1. orthorhombic PbMg2GeN4 (Pmn21, orthorhombic): DFT-PBEsol average volume per atom 13 Å^3/atom
2. CaAlIn (I4/mmm): DFT-PBEsol average volume per atom 25 Å^3/atom
3. rhombohedral NbLaBa2O6 (R-3, rhombohedral): optB88-vdW average volume per atom 16 Å^3/atom; vs lab value: NbLaBa2O6 (C2/m): volume = 16.10 Å³/atom (diffraction)
4. bcc Ta: DFT (LDA) average volume per atom 17 Å^3/atom; vs lab value: volume = 18.06 Å³/atom (diffraction)
5. InAlP2 (P3m1): PET-OMat-S+D3(BJ) (machine-learned potential) average volume per atom 23 Å^3/atom
6. rhombohedral BaSeSO6 (R3, rhombohedral): r²SCAN+D3(BJ) average volume per atom 22 Å^3/atom
7. Co3IrGeSi3 (R3): rev-vdW-DF2 average volume per atom 12 Å^3/atom
8. rhombohedral HgCd2Mg2Te5 (R3m, rhombohedral), ε_biax = -3.6% in the (0001) plane: DFT-r2SCAN average volume per atom 33 Å^3/atom
9. orthorhombic CoPS (Pmn21, orthorhombic): DFT-PBEsol average volume per atom 13 Å^3/atom
10. cubic HfY3O (Pm-3m, cubic): OFR2 average volume per atom 22 Å^3/atom
11. hexagonal MnGeN2 (P63/mmc, hexagonal): PET-OMat-S (machine-learned potential) average volume per atom 11 Å^3/atom
12. HgTe (P42/mnm): DFT-PBEsol average volume per atom 36 Å^3/atom; vs lab value: HgTe (F-43m): volume = 33.50 Å³/atom (diffraction)
13. rhombohedral Ga3InP3Sb (R3m, rhombohedral): SOGGA average volume per atom 23 Å^3/atom
14. Ti2MoAlN2 (Imm2), at 12 GPa: DFT-PBEsol average volume per atom 11 Å^3/atom
15. hexagonal Ti4N2PSe (P-6m2, hexagonal): DFT-PBEsol average volume per atom 12 Å^3/atom
16. tetragonal Cu2Ti3 (I4/mmm, tetragonal), pressure: 4 GPa: optPBE-vdW average volume per atom 15 Å^3/atom
17. rhombohedral CoHfGe2Si2 (R3m, rhombohedral): r²SCAN+rVV10 average volume per atom 16 Å^3/atom
18. triclinic WOI4 (P-1, triclinic): r²SCAN+rVV10 average volume per atom 31 Å^3/atom
19. trigonal VTe2 (P-3m1, trigonal): DFT (LDA) (remark: doubtful) average volume per atom 23 Å^3/atom; vs lab value: VTe2 (C2/m): volume = 24.47 Å³/atom (diffraction)
20. orthorhombic PdTa (Pmma, orthorhombic): MACE-MPA-0 (machine-learned potential) average volume per atom 16 Å^3/atom
21. cubic perovskite MgRbCl3: DFT-PBEsol average volume per atom 25 Å^3/atom; vs lab value: MgRbCl3 (P63/mmc): volume = 25.54 Å³/atom (diffraction)
22. rhombohedral InLu3C6N12 (R3, rhombohedral): DFT-PBEsol average volume per atom 15 Å^3/atom
23. cubic AgTeF6 (Fm-3m, cubic): DFT-HSE06 average volume per atom 21 Å^3/atom
24. cubic ZrCa6Se8 (Fm-3m, cubic), ε_biax = -0.75% in the (001) plane: DFT-PBEsol average volume per atom 26 Å^3/atom